formula  space group  system  experiment  theory  result
cinnabar-type HgSe  P3221, no. 154  point defect C_Se, 1 in 12  -  r2SCAN+D3(BJ)  a 4.201 angstrom; unit cell dimension c 9.664 angstrom; avg. dopant–NN distance (2 neighbors) 2.135 angstrom; volumetric strain based on volume per atom -6.068 %
YNi3  C2/m, no. 12  point defect Lu_Y (16-fold site), 1 in 9  -  r2SCAN meta-GGA  a 8.532 angstrom; unit-cell parameter b 4.925 angstrom; unit cell dimension c 8.516 angstrom; avg. dopant–NN distance (16 neighbors) 2.965 angstrom; volumetric strain based on volume per atom -0.443 %
Ba2Ag2NiO2Se2  I4/mmm, no. 139  -  a = 4.21, c = 19.888 Å (5 K, powder neutron diffraction)  r2SCAN meta-GGA  a 4.204 angstrom; unit cell dimension c 20.19 angstrom
BaV3O8  P21/m  Mn substituting for V (site 1 of 3), 1 in 12  -  r2SCAN meta-GGA  a 7.409 angstrom; unit-cell parameter b 5.507 angstrom; unit cell dimension c 8.269 angstrom; avg. dopant–NN distance (4 neighbors) 1.793 angstrom; volumetric strain based on volume per atom -0.102 %
ordered SnS0.5Se1.5  P1, no. 1  point defect As_Se (site 5 of 6), 1 in 12  -  r2SCAN+D3(BJ)  a 3.759 angstrom; unit-cell parameter b 6.599 angstrom; unit cell dimension c 12.78 angstrom; avg. dopant–NN distance (3 neighbors) 2.715 angstrom; volumetric strain based on volume per atom -0.937 %
In2Si2O7  C2/m, no. 12  -  a = 6.626, b = 8.604, c = 4.707 Å (single crystal, 300 K, single-crystal X-ray diffraction, on the paper's own axes)  HSE06 hybrid DFT  a 6.635 angstrom; unit-cell parameter b 8.642 angstrom; unit cell dimension c 4.715 angstrom
Fe5B2Si  Fmmm, no. 69  -  -  DFT (PBEsol)  a 7.693 angstrom; unit-cell parameter b 7.694 angstrom; unit cell dimension c 10.10 angstrom
MoPd6Zn  P4/mmm, no. 123  -  -  r2SCAN meta-GGA  a 3.885 angstrom; unit cell dimension c 7.784 angstrom
CaZn2GaSi  I-4m2, no. 119  point defect Cd_Ga, 1 in 5  -  r2SCAN meta-GGA  a 4.072 angstrom; unit cell dimension c 11.13 angstrom; avg. dopant–NN distance (8 neighbors) 2.764 angstrom; volumetric strain based on volume per atom 1.442 %
Au2ZnAt4  P-42m  Pt substituting for Au, 1 in 8  -  DFT (PBEsol)  a 6.408 angstrom; unit cell dimension c 6.093 angstrom; avg. dopant–NN distance (4 neighbors) 2.724 angstrom; volumetric strain based on volume per atom -1.212 %
La2CuSi2  C2/m, no. 12  point defect Ga_Si (3-fold site), 1 in 12  -  r2SCAN meta-GGA  a 11.22 angstrom; unit-cell parameter b 4.290 angstrom; unit cell dimension c 10.88 angstrom; avg. dopant–NN distance (3 neighbors) 2.487 angstrom; volumetric strain based on volume per atom 0.765 %
Rb2PdSSe  Imm2, no. 44  -  -  r2SCAN meta-GGA  a 3.725 angstrom; unit-cell parameter b 10.01 angstrom; unit cell dimension c 7.520 angstrom